DFT-r2SCAN gives tetragonal Cu2Sb2Sr (P4/nmm, No. 129) a calculated band-gap energy of 0.0 eV. As measured, Cu2Sb2Sr (P4/nmm) has a band gap of 0 eV (a metal, no gap). DFT-r2SCAN predicts that tetragonal Ca2Cu4PSi3 (P4mm, No. 99) has an average volume per atom of 16 Å³ per atom.